First-principles data

r²SCAN predicts that TaVO5 (I4mm) has a calculated E_gap of 0.4 eV.
r²SCAN predicts that In2Ga3Sb5 (R3m) has an a-axis lattice constant of 4.457 angstrom, a length of lattice vector c of 54.76 angstrom, a density of 5.540 g cm⁻³ and an average distance from each atom to its closest neighbor of 2.701 angstrom.
r²SCAN+SOC predicts that SrBiO2Br (Cmcm) has a bulk modulus B0 of 43 GPa.
r²SCAN predicts that HfZrSi2O8 (C222) (remark: doubtful) has a hole conductivity effective mass (directional harmonic mean) of 4.153 m_0.
r²SCAN gives MoIrGe2 (P2_1) an Ir-site bond length averaged over the 13 nearest neighbours of 2.838 angstrom.
HSE06@PBE predicts that Ge3CO8 (C2) (using the Si3CO8 cell parameters) has a calculated E_gap of 5.4 eV.
LDA predicts that hcp Al (P63/mmc) (+3% shear strain between [1-100] and [11-20]) (remark: without LO-TO splitting) has a highest-frequency Γ mode without LO–TO splitting of 313 cm⁻¹.
PET-OMat-S (machine-learned potential) predicts that MnFe2Ni3 (Pmma) has a bulk modulus B0 of 109 GPa.
GFN1-xTB (tight binding) predicts that zinc blende germanium carbide (F-43m) (uniaxial ε_[111] = +3.6%, ε⊥ = 0) has a frequency of the lowest Γ-point optical mode (negative values denote imaginary frequencies) of 537.9 cm⁻¹.
PBE+D3(BJ) gives Al3B5N8 (P3m1) (at 1 GPa) a DOS near EF (about ±0.4 eV) of 0.184 states/eV per atom.
LDA gives titanium aluminide (TiAl) (P4/nmm) (uniaxial ε_[100] = -1.5%, ε⊥ = 0) (remark: doubtful) an average electron speed at the Fermi level of 2.519 10⁵ m/s.
PBE+D3(BJ) predicts that Ca2PbSnF8 (P4mm) has a hole conductivity effective mass (directional harmonic mean) of 2.250 m_0.
PBE gives Sr2ScS3F (I4mm) (under 3 GPa) a hole conductivity effective mass (directional harmonic mean) of 0.535 m_0.
PBEsol predicts that CsCdI2Br (Pmmm) ([010] axis strained uniaxially by +2.4%) has an E_strain of 2.527 meV atom⁻¹ and a tension-positive uniaxial stress of 0.916 GPa.
PBE gives BaPd2As2 (C2/m) a cell volume per atom of 22 Å³ per atom.
PBE+D3(BJ) predicts that Al3PAs2 (P3m1) (biaxial ε∥ = +1.5%, (0001) plane) has a calculated Eg (direct) of 1.955 eV.
PBE+D3(BJ) predicts that W2Ta2S5Se3 (P3m1) has a cell volume per atom of 19 Å³ per atom.
PBEsol predicts that SnSiO4 (Cmmm) (+2% biaxial strain in the (001) plane, other dimensions held) (remark: without LO-TO splitting) has a highest-frequency Γ mode without LO–TO splitting of 774 cm⁻¹.
r²SCAN predicts that Bi4AsO4I (C2/m) ([001] axis strained uniaxially by -1.5%) has an a-axis lattice constant of 13.04 angstrom, a b-axis lattice constant of 3.933 angstrom, a length of lattice vector c of 8.130 angstrom, a density of 9.060 g cm⁻³, an average distance from each atom to its closest neighbor of 2.427 angstrom and a smallest first-neighbour distance of bismuth of 2.197 angstrom.
r²SCAN+rVV10 gives ZrSiTe (P4/nmm) (-2% uniaxial strain along [110]) (remark: doubtful: it relaxed to a cell whose proportions differ from the given one's by over 8%) a frequency of the lowest Γ-point optical mode (negative values denote imaginary frequencies) of 71.79 cm⁻¹.
PBEsol gives HfMoN2 (Pmmn) a cell volume per atom of 11 Å³ per atom.
r²SCAN gives Sn5SbAs6 (Cm) an E_f of 0.0 eV/atom.
PBEsol gives CdZnS2 (P-4m2) (under 1.5 GPa) an εs of 9.
PBE predicts that a sheet of Ge2SSe has a frequency of the lowest Γ-point optical mode (negative values denote imaginary frequencies) of 50.71 cm⁻¹.
RPBE predicts that PtCo3Si4 (R3) (remark: doubtful: it includes the strain energy of another functional's geometry) has an E_f of -0.4 eV/atom.
HSE06@PBE gives Mg4SSeTe2 (P4/mmm) a calculated E_gap of 1.6 eV.
MACE-MPA-0 (machine-learned potential) gives bismuth oxyselenide (Bi2O2Se) (I4/mmm) a Voigt–Reuss–Hill shear modulus of 18.12 GPa, a Young's modulus E in the Hill approximation of 50.89 GPa, an elastic stiffness constant C11 of 149.2 GPa, an elastic stiffness constant C12 of 79.08 GPa, an elastic stiffness constant C13 of 54.00 GPa and an elastic stiffness constant C33 of 129.6 GPa. In experiments on Bi2O2Se (I4/mmm), the Young's modulus is 59.9 GPa.
PET-OMAD-S (machine-learned potential) predicts that Mg4NAsCl2 (I-4m2) (remark: without LO-TO splitting) has a highest-frequency Γ mode without LO–TO splitting of 630 cm⁻¹.
PBE0 predicts that MnO2 (P42nm) (+0.5% uniaxial strain along [110]) has a maximum local spin moment of 2.536 μ_B. Experiment gives unstrained MnO2 (P42/mnm) an ordered moment of 2.34 μB (for Mn).
PET-OMAD-S (machine-learned potential) gives SnGeTe2 (Fd-3m) a cell volume per atom of 28 Å³ per atom.
PBEsol gives CdHgTe2 (P-4m2) a cell volume per atom of 34 Å³ per atom.
PET-OMAD-S (machine-learned potential) gives Li2PbAl (P4/mmm) a cell volume per atom of 18 Å³ per atom.